{"compound": "Zn2GaAl", "space_group": "C2/m", "system": "+1.2% biaxial strain in the (001) plane", "method": "PBEsol", "remark": "doubtful: the k-mesh, or the interpolation on it, may be too coarse", "DOS within ~0.2 eV of EF [states/eV per atom]": 0.311, "average electron speed at the Fermi level [10⁵ m/s]": 13.37}
{"compound": "Nd₂Co₂Al", "space_group": "Immm, no. 71", "system": "at 5 GPa", "method": "PBEsol", "volume [A^3/atom]": 17.0}
{"compound": "Ag3Rh3Ir6Al4", "space_group": "Cm", "method": "r2SCAN", "remark": "without LO-TO splitting", "highest optical phonon frequency at Γ [cm⁻¹]": 356}
{"compound": "ordered Cd₀.₄Hg₀.₄Zn₀.₂Se", "space_group": "I-4m2, no. 119", "system": "+1% uniaxial strain along [001]", "method": "N12", "theoretical bandgap energy [eV]": 0.00}
{"compound": "C₂H₁₆Ga₉N", "space_group": "P2₁, no. 4", "method": "r²SCAN+D3(BJ)", "polycrystalline shear modulus in the Voigt-Reuss-Hill approximation [GPa]": 3.93, "Hill Young's modulus EH [GPa]": 10.11, "Poisson's ratio (Voigt–Reuss–Hill average)": 0.287}
{"compound": "Ag8Sn", "space_group": "I4/mmm", "method": "PET-OMat-S (machine-learned potential)", "volume [A^3/atom]": 18.5}
{"compound": "AgSe", "space_group": "I4/m", "system": "-1.2% uniaxial strain along [001]", "method": "PBEsol", "volume [A^3/atom]": 23.8}
{"compound": "Ta2P2SO", "space_group": "P-1", "method": "BEEF-vdW", "DOS within ~0.4 eV of EF [states/eV per atom]": 0.338}
{"compound": "C18H14N2O2S2", "space_group": "P21/c", "method": "rVV10", "bulk modulus B [GPa]": 17}
{"compound": "C₁₈H₁₂", "space_group": "C2/c, no. 15", "system": "at 0.5 GPa", "method": "r2SCAN", "theoretical minimum direct band gap [eV]": 2.649, "observed": "C18H12 (C2/c) at ambient pressure: optical gap = 3.3 eV (20 K, transmission EELS)"}
{"compound": "ordered Hg₀.₄Zn₀.₆Se₀.₆Te₀.₄", "space_group": "Cm, no. 8", "method": "HSE06", "theoretical bandgap energy [eV]": 0.86}
{"compound": "ordered PbHf₀.₂₅Zr₀.₇₅S₃", "space_group": "Pm, no. 6", "method": "MACE-MPA-0 (machine-learned potential)", "formation energy [eV/atom]": -1.14}